Co4B6O13 (space group I-43m) by HSE06 -> maximum local moment m_max 2.53 Bohr magnetons, saturation magnetization 0.00 T, energy of the lowest non-ferromagnetic order relative to the ferromagnetic state -13 meV per magnetic atom
Ga2 Na2 Se6 Si1 (space group I4/mcm) by r2SCAN+rVV10 -> compression modulus 26 GPa
O1 Re3 Ta3 (space group Fd-3m) by r²SCAN -> E_f -0.6 eV atom⁻¹
TiTaS (space group Pmm2) by r²SCAN -> compression modulus 112 GPa
Cs1 In1 Pt4 Sn4 (space group P-6m2) by r2SCAN+rVV10 -> compression modulus 69 GPa
Ir1 Ru2 W1 (space group Cmcm) by r²SCAN -> volume 14 Å³/atom
SbO(AsO4) (space group P21/c), (110) surface by HSE06, with the vacuum from r2SCAN+rVV10 -> EA (HSE06, most stable surface) 5.37 eV
Mo2 O9 Ra3 (space group R-3c) by r2SCAN+U, of the electrons alone, at long wavelengths -> optical anisotropy Δn 0.022, refractive index (RI) 2.017
Cu2 S1 (space group P4_32_12) by r²SCAN -> hydrogenic donor ionization energy E_D 19.7 meV, hydrogenic donor radius 25.7 Å, static permittivity ε_s in the screened Coulomb potential of a point charge 14.2
Ca1 O4 Y2 (space group Pnma) by HSE06 -> calculated minimum direct energy gap 5.32 eV
Ir2 Zn1 Zr1(001) slab (space group Cmcm) by the study of adsorption in the RPA (on RPBE's orbitals and structures) -> energy of on-top CO relative to the most favourable alternative site in the random-phase approximation -0.18 eV
Ag2 Ba1 Ge1 S4 (space group I-42m) by r2SCAN+rVV10 -> mass density 4.95 g/cm3, energy above the convex hull of competing phases -31 meV atom⁻¹ [experiment: density = 4.93 g/cm³ (tetragonal, calculated from X-ray cell)]
W3TeO12 (space group P1) by r²SCAN -> compression modulus 64 GPa
F6 Si1 Sr1 (space group R-3) by r²SCAN -> E_f -3.8 eV atom⁻¹
ZrMnFe (space group Imma), (211) surface by r²SCAN -> surface formation energy 2.1 J m⁻²
Ga2 O3 (space group C2/c) by HSE06 -> volume 10 Å³/atom [experiment: Ga2 O3 (C2/m): volume = 10.44 Å³/atom (273 K, diffraction)]